Calculated properties

| Formula | Symmetry | System | Method | Remark | Ionization potential [eV] | experiment |
|---|---|---|---|---|---|---|
| (100)-oriented orthorhombic HfSnO$_{4}$ surface | Cmmm | 10.3 Å film | DFT-PBE | - | 7.25 | - |
| (11$\bar{2}$0)-oriented 2H-GaP surface | - | 5.8 Å film | HSE06@PBE | - | 6.11 | GaP (F-43m): ionisation energy 6.01 eV |
| rhombohedral Sb$_{2}$Se$_{3}$ | - | 2D form, 1 layer | DFT (LDA) | - | 5.45 | Sb2Se3 (orthorhombic, Pbnm setting, Pnma): ionisation energy 5.13 eV ((100) face, XPS valence band edge and secondary electron cut-off) |
| MgCdF4 | Cmmm | (100) surface, 13.9 Å film | DFT-PBEsol | - | 8.28 | - |
| HfSiO4 | P63mc | (10-10) surface, 5.1 Å film | DFT-r2SCAN | - | 7.93 | - |
| (11$\bar{2}$0)-oriented trigonal ordered Ga$_{0.5}$Al$_{0.5}$P surface | P3m1 | 9.6 Å film | PBE+D3(BJ) | - | 5.64 | - |
| NbVO5 | Cm | (010) surface, 5.5 Å film | r2SCAN+D3(BJ)-ATM | - | 6.88 | - |
| (11$\bar{2}$0)-oriented trigonal BaTaSbO$_{6}$ surface | P312 | 10.7 Å film | DFT-PBE | - | 7.18 | - |
| GaB3N3As | Cm | sheet, 1 layer | DFT (LDA) | doubtful | 3.63 | - |
| Ba2SnO4 | I4/mmm | (001) surface, 20.2 Å film | WC | - | 3.45 | - |
| (110)-oriented sphalerite-type CdTe surface | - | 6.9 Å film | DFT-PBEsol | - | 5.24 | ionisation energy 5.79 eV (single crystal, (110) face, 1x1 surface) |
| (110)-oriented tetragonal ordered Sc$_{0.5}$In$_{0.5}$N surface | P4/mmm | 11.4 Å film | HSEsol | - | 4.26 | - |
| (100)-oriented orthorhombic ZnSiN$_{2}$ surface | Pna2$_{1}$ | 13.1 Å film | DFT-PBEsol | - | 5.62 | - |
| HAlSO | - | sheet | DFT-PBEsol | - | 5.66 | - |
| rock-salt RbF | Fm-3m | (001) surface, 11.5 Å film | PBE+D3(BJ) | - | 5.68 | - |
| (100)-oriented orthorhombic InGa$_{2}$N$_{3}$ surface | Cmc2$_{1}$ | 15.0 Å film | PW91 | - | 6.03 | - |